Simulation summary

TiN2O6F2 [P-3m1]
functional: SevenNet-0+D3(BJ) (machine-learned potential)
remark: without LO-TO splitting
top optical phonon: 1121 cm⁻¹

PbZnS2 [P4/mmm]
functional: MACE-MPA-0 (machine-learned potential)
volume: 22.3 Å³ per atom

CsVAs2O7 [C2]
functional: DFT-PBEsol
density: 3.591 g/cm³
mean distance to the nearest neighbour: 1.852 Å
lattice constant a: 7.620 Å
lattice constant b: 8.514 Å
lattice constant c: 6.362 Å
β of the conventional cell: 92.86 °

Cr2TaNbC4 [Imma], Imma order with 46% unlike pairs
functional: DFT-PBEsol
energy of formation: -0.23 eV per atom

ScTaO4 [Cmmm]
functional: rSCAN
remark: doubtful
mean electron mass: 0.86 electron masses

TiSiC2 [P6_3mc], +3.6% shear strain between [0001] and [11-20]
functional: DFT-HSE06
calculated smallest direct gap: 1.884 eV

MnPd2 [Pnma]
functional: DFT-PBEsol
volume: 14.2 Å³ per atom

Pd2PtGa2 [C2]
functional: DFT-HSE06
calculated band gap: 0.00 eV

ZnGaSnBi3 [Imm2]
functional: DFT-PBEsol
volume: 33.4 Å³ per atom

Zn2CdHg2Se2Te3 [P1], Cm order with 46% unlike pairs
functional: DFT-HSE06
calculated band gap: 1.01 eV

Zr3Pt2NiGe3 [P3m1], -0.5% biaxial strain in the (11-20) plane
functional: r2SCAN+SOC
remark: doubtful
mean electron mass: 1.21 electron masses

Re3S2Se2Te2 [P3m1]
functional: r2SCAN+rVV10
remark: doubtful: it includes the strain energy of another functional's geometry
energy of formation: -0.07 eV per atom

YLuH2O2S2 [Pm], +2.4% biaxial strain in the (001) plane, other dimensions held
functional: DFT-HSE06
calculated smallest direct gap: 4.316 eV
hole mass (harmonic mean over directions): 0.996 m_e
median energy of the optical transitions: 7.995 eV

IrPb [P6_3/mmc]
functional: DFT-r2SCAN
elastic Debye temperature: 216.2 K

ScTiCu [Cmmm]
functional: DFT-PBEsol
calculated band gap: 0.00 eV

Mn2CoAl3 [P4/mmm], -1.5% biaxial strain in the (001) plane
functional: PET-OMat-S (machine-learned potential)
volume: 12.5 Å³ per atom

CaY2ZrO6 [R3]
functional: DFT-HSE06
mean electron mass: 0.63 electron masses

C4H6N6O3 [C2/c], -1.2% biaxial strain in the (001) plane
functional: HSE06+D3
calculated band gap: 3.34 eV

Co3Ga [Pm-3m], +2% biaxial strain in the (001) plane, other dimensions held
functional: DFT-PBEsol
density of states within about 0.2 eV of the Fermi level: 1.663 states/eV per atom
mean Fermi velocity: 1.419 10⁵ m/s
spin polarisation near the Fermi level: -87.13 %
largest spin moment on one atom: 1.409 μB
magnetocrystalline anisotropy (positive for an easy axis): -0.003 meV/atom
magnetocrystalline anisotropy per volume (positive for an easy axis): -0.045 MJ/m³

C30H10F6N2O4S2 [P21/c]
functional: r2SCAN+D3(BJ)
lattice constant a: 18.22 Å
lattice constant b: 4.800 Å
lattice constant c: 13.43 Å
density: 1.815 g/cm³
mean distance to the nearest neighbour: 1.246 Å
β of the conventional cell: 93.85 °
experimental value: a = 18.764, b = 4.777, c = 13.468 Å (single crystal, 296 K, single-crystal X-ray diffraction, on the paper's own axes)

Cd5BeS5Se [Cm]
functional: DFT-r2SCAN
energy of formation: -0.80 eV per atom

HgMnBr6 [C2/m]
functional: rev-vdW-DF2
net moment: 0.37 μB per atom

SnSb3 [R-3m]
functional: revTPSS
energy of formation: -0.03 eV per atom

Ba4BiTe2I [I4/mmm]
functional: PET-MAD-S 1.6 (machine-learned potential)
energy of formation: -1.91 eV per atom

HNiOCl [Cm], spins up-up-down
functional: DFT-HSE06
largest spin moment on one atom: 1.684 μB
energy relative to the parallel start: 3.239 meV per Ni atom

CaSn2Te3 [P-3m1], +2% biaxial strain in the (0001) plane
functional: DFT-PBEsol
volume: 32.0 Å³ per atom

Hf2In2C [R-3m], +1.5% biaxial strain in the (0001) plane
functional: DFT-PBEsol
volume: 19.5 Å³ per atom

cubic K2SnCl6 [Fm-3m], -1.5% uniaxial strain along [110]
functional: PET-MAD-S 1.6 (machine-learned potential)
energy relative to the unstrained cell: 0.507 meV/atom
uniaxial stress, positive in tension: -0.419 GPa

SnPbCd2Br4I4 [P-1], +2.25% biaxial strain in the (100) plane
functional: r2SCAN+rVV10+SOC
remark: doubtful
hole mass (harmonic mean over directions): 1.273 m_e

FeRu5Sn6 [C2/m]
functional: DFT-r2SCAN
volume: 19.5 Å³ per atom

AlBiS [Cmc2_1], -2% biaxial strain in the (001) plane
functional: SOGGA
volume: 25.5 Å³ per atom

Sc4ZrS [C2/c]
functional: DFT-r2SCAN
density of states within about 0.4 eV of the Fermi level: 0.960 states/eV per atom